Within r2SCAN, monoclinic lutetium oxide fluoride is found to have an average ε_∞ of 3.141 and a directionally averaged long-wavelength refractive index of 1.772.
trigonal Pb3GeSn2 [P3m1, #156] was studied in GAM, where its volume equals 41.6 Å³/atom.
orthorhombic ordered Sc0.25Ga0.25Al0.5N [Cmmm, #65] (ε_[100] = -1.5%, uniaxial) was studied in HSE06, where its calculated smallest direct gap equals 3.633 eV, its energy difference ΔE with respect to the unstrained lattice equals 2.839 meV/atom and its uniaxial tensile stress (negative in compression) equals -6.623 GPa.
tetragonal Sr4Ir4AlCdSi2 [I4mm, #107] was studied in PBEsol, where its bulk modulus equals 49 GPa.
Within OFR2, SrAu2AgAl2 [P-3m1] is found to have a formation energy of -0.54 eV atom⁻¹.
Within rev-vdW-DF2, wurtzite beryllium selenide [P63mc, #186] is found to have a calculated electronic band gap of 3.23 eV. When BeSe (adamantine, F-43m) is measured, the band gap is 4.3 eV (300 K).
rhombohedral Ca2BiI [R-3m, #166] was studied in r2SCAN, where its c13 equals 14.77 GPa, its c33 equals 38.60 GPa, its c44 equals 13.20 GPa, its Poisson's ratio from the Hill-averaged bulk and shear moduli equals 0.260, its longitudinal wave velocity of the polycrystalline aggregate equals 3.085 km/s and its S-wave velocity of the polycrystalline material equals 1.758 km/s.
Within rev-vdW-DF2, BaSe3 [Cmcm] is found to have a Debye temperature from elastic constants of 137.4 K.
Within PET-OMat-S (machine-learned potential), tetragonal PbNb2GaSb2 [P-4m2, #115] is found to have a c44 of 66.31 GPa, a Poisson's ratio from the Hill-averaged bulk and shear moduli of 0.259, a longitudinal wave velocity of the polycrystalline aggregate of 4.492 km/s, a S-wave velocity of the polycrystalline material of 2.562 km/s and a Debye temperature from elastic constants of 305.6 K.
FeGeF6 [R-3] was studied in PBEsol, where its softest optical mode frequency at q = 0 (negative if unstable) equals 103.6 1/cm.
Within PBEsol+D3(BJ)-ATM, cubic MgHfIrIn [F-43m, #216] is found to have a softest optical mode frequency at q = 0 (negative if unstable) of 135.1 1/cm and a n_e − n_o of 0.000.
Within optB88-vdW, cubic IrAl2 [Fm-3m, #225] is found to have a volume of 17.4 Å³/atom.
cubic Cu3NiAl8 [Pm-3m, #221] was studied in r2SCAN, where its calculated electronic band gap equals 0.00 eV.
cubic CsK2As [Fm-3m, #225] was studied in r2SCAN, where its volume equals 35.4 Å³/atom.
Within r2SCAN, monoclinic ordered Sc0.25In0.25Ga0.5N [Cm, #8] is found to have a volume of 10.8 Å³/atom.
hexagonal Ni2Ge (dinickel germanide) [P63/mmc, #194] ((11-20) biaxial strain, ε_∥ = +1%, ε_⊥ = 0) was studied in HISS, where its electronic DOS in a window of about ±0.2 eV centered on the Fermi energy equals 0.367 states/eV per atom, its energy difference ΔE with respect to the unstrained lattice equals 2.928 meV/atom and its ⟨σ_∥⟩ (tension positive) equals 4.095 GPa.
hexagonal Mg2CaBN3 [P63/mmc, #194] ((0001) biaxial strain, ε_∥ = -1.5%, ε_⊥ = 0) was studied in vdW-DF-cx, where its calculated electronic band gap equals 0.00 eV.
rock-salt strontium monoxide (external pressure of 16 GPa) was studied in PBEsol, where its volume equals 14.9 Å³/atom. Experiment gives SrO (Fm-3m) at ambient pressure a volume of 17.18 Å³/atom (diffraction).
Within HSE06, trigonal CsRb2At3 [P-3m1, #164] is found to have a calculated electronic band gap of 3.91 eV.
tetragonal AuCu5Ga2 [I4/mmm, #139] was studied in r2SCAN, where its a-axis length equals 5.363 angstrom, its lattice parameter c equals 7.268 angstrom, its D_calc equals 10.39 g/cm³ and its average nearest-neighbor distance equals 2.626 angstrom.
orthorhombic HfSnS4 [Pnc2, #30] was studied in r2SCAN, where its mean interatomic distance between hafnium and its 6 nearest neighbouring atoms equals 2.540 angstrom.
Within PBEsol+D3, tetragonal Rb2AuH5 [I4mm, #107] is found to have a c33 of 24.18 GPa, a c44 of 7.75 GPa, a Poisson's ratio from the Hill-averaged bulk and shear moduli of 0.307, a longitudinal wave velocity of the polycrystalline aggregate of 2.463 km/s, a S-wave velocity of the polycrystalline material of 1.299 km/s and a Debye temperature from elastic constants of 163.6 K.
monoclinic Ba2CuAgCd2S5 [Cm, #8] (+1.5% (001) biaxial strain) was studied in HSE06 (remark: without LO-TO splitting), where its highest optical phonon frequency at Γ equals 301 1/cm.
Within AM05, trigonal ordered Hf0.5Ti0.5SnC2 [P3m1, #156] is found to have an electron band mass of 0.50 m_e.
rhombohedral Pb4CdS5 [R-3m, #166] was studied in PBEsol (remark: doubtful), where its electron band mass equals 0.24 m_e.
Within HSE06, cubic TaSn [P213, #198] is found to have a volume of 19.7 Å³/atom.
TiZrGe [P4/nmm] (on the lattice of TiVGe) was studied in HSE12, where its calculated electronic band gap equals 0.00 eV.
Within HSE06, cubic Cu3As (copper(I) arsenide) [Pm-3m, #221] is found to have a calculated smallest direct gap of 1.716 eV.
tetragonal Sr2InO4 [I4/mmm, #139] was studied in HSE06, where its formation energy equals -1.95 eV atom⁻¹.
Within HSEsol, trigonal AlB3P2As2 [P3m1, #156] ((0001) biaxial strain, ε_∥ = +2%, ε_⊥ = 0) is found to have an energy difference ΔE with respect to the unstrained lattice of 10.51 meV/atom and a ⟨σ_∥⟩ (tension positive) of 5.787 GPa.
Within EAM (force field), orthorhombic Au3Cu5 [Cmmm, #65] is found to have a volume of 13.9 Å³/atom.
Within HSE06+D3(BJ), trigonal NbMoSe3Te [P3m1, #156] (-3% (0001) biaxial strain) is found to have a volume of 19.6 Å³/atom.